WC run on orthorhombic VTi3O8 (#65), +2.4% biaxial strain in the (001) plane finished: largest spin moment on one atom = 0.728 μB
PBE+U run on trigonal AlCuEuF6 (#163) finished: largest spin moment on one atom = 6.740 μB
PBE run on monoclinic TaHf2TiO8 (#3) finished: largest spin moment on one atom = 0.509 μB
PBE+U run on orthorhombic GaVBa2O5 (#46) finished: largest spin moment on one atom = 1.880 μB
r2SCAN run on rhombohedral Mn3Mg2LiO8 (#160) finished: largest spin moment on one atom = 3.280 μB
LDA run on CoZn3O4 (Pm) finished: largest spin moment on one atom = 2.390 μB
LDA run on cubic AlMn (#221), on the lattice of MnPt finished: largest spin moment on one atom = 2.296 μB; vs expt.: unstrained AlMn (τ, P4/mmm): ordered moment = 1.94 μB (for Mn)
PBEsol run on monoclinic ordered Zr0.5Ti0.5VO4 (#8) finished: largest spin moment on one atom = 0.643 μB
PBE run on Na8VP4 (Fd-3m) finished: largest spin moment on one atom = 0.910 μB
PBE run on tetragonal MoO2, +3.6% uniaxial strain along [001], other dimensions held finished: largest spin moment on one atom = 1.167 μB, energy relative to the unstrained cell = 20.24 meV/atom, uniaxial stress, positive in tension = 15.55 GPa
PBE+U run on monoclinic TlCr2V2O10 (#12) finished: largest spin moment on one atom = 1.950 μB
LDA run on orthorhombic VTi2HfO8 (#65), +1.6% biaxial strain in the (010) plane finished: largest spin moment on one atom = 0.811 μB, mean in-plane stress, positive in tension = 9.720 GPa
LDA run on MnPS3 (C2/m) finished: largest spin moment on one atom = 3.988 μB; vs expt.: ordered moment = 4.43 μB (monoclinic layered, antiferromagnetic, for Mn, neutron powder diffraction)
PBEsol run on spinel MnSc2Se4, -4.5% uniaxial strain along [001] finished: largest spin moment on one atom = 4.044 μB, energy relative to the unstrained cell = 5.041 meV/atom, uniaxial stress, positive in tension = -1.339 GPa; vs expt.: unstrained MnSc2Se4 (Fd-3m): ordered moment = 3.57 μB (for Mn, 1.25 K, neutron powder diffraction)
PW91 run on spinel Rh2MnO4, +2.4% biaxial strain in the (001) plane finished: largest spin moment on one atom = 4.338 μB
revPBE run on orthorhombic MnS (#36) finished: largest spin moment on one atom = 3.974 μB; vs expt.: MnS (α, Fm-3m): ordered moment = 5 μB (for Mn, low temperature, neutron diffraction)
LDA run on trigonal TiLaO3 (#164), at 10 GPa finished: largest spin moment on one atom = 0.104 μB; vs expt.: TiLaO3 (orthorhombic, Pnma) at ambient pressure: ordered moment = 0.45 μB (for Ti, 10 K)
HSEsol run on cubic MoNiSr2O6 (#225) finished: largest spin moment on one atom = 1.703 μB; vs expt.: MoNiSr2O6 (I4/m): ordered moment = 1.88 μB (for Ni, at 20 K, by neutron diffraction, on a powder)
PBE run on hexagonal Ni3Nb2Ge (#194) finished: largest spin moment on one atom = 0.470 μB
r2SCAN run on MgZnCr3O8 (P63mc) finished: largest spin moment on one atom = 2.250 μB
r2SCAN run on hexagonal VMn3GeO7 (#173) finished: largest spin moment on one atom = 4.500 μB
HSE06 run on half-Heusler NiErSb finished: largest spin moment on one atom = 3.016 μB
LDA run on CeAgSb2 (P4/nmm) finished: largest spin moment on one atom = 0.522 μB; vs expt.: ordered moment = 0.33 μB (tetragonal ZrCuSi2 type, for Ce, neutron powder diffraction)
r2SCAN run on monoclinic VSbO2F2 (#15) finished: largest spin moment on one atom = 1.860 μB
PBE+U run on Mn5SbFe2O12 (Cm) finished: largest spin moment on one atom = 4.290 μB
PBE run on cubic NiTi3Mg2C (#227) finished: largest spin moment on one atom = 0.000 μB
PBEsol run on monoclinic ZnCo3F8 (#10), -1.5% uniaxial strain along [010] finished: largest spin moment on one atom = 2.629 μB
r2SCAN run on rhombohedral Ti2NiMgO6 (#146) finished: largest spin moment on one atom = 1.611 μB
r2SCAN run on orthorhombic FePdCsF5 (#74) finished: largest spin moment on one atom = 3.810 μB
r2SCAN run on tetragonal AgRu (#123) (remark: doubtful) finished: largest spin moment on one atom = 1.512 μB
PBE run on rhombohedral InCo4Fe2Sb (#166), +6.75% shear strain between [11-20] and [1-100] finished: largest spin moment on one atom = 2.911 μB, energy relative to the unstrained cell = 12.57 meV/atom, shear stress = 4.409 GPa
PBE+U run on Mg3Mn3CoO8 (C2/m) finished: largest spin moment on one atom = 4.560 μB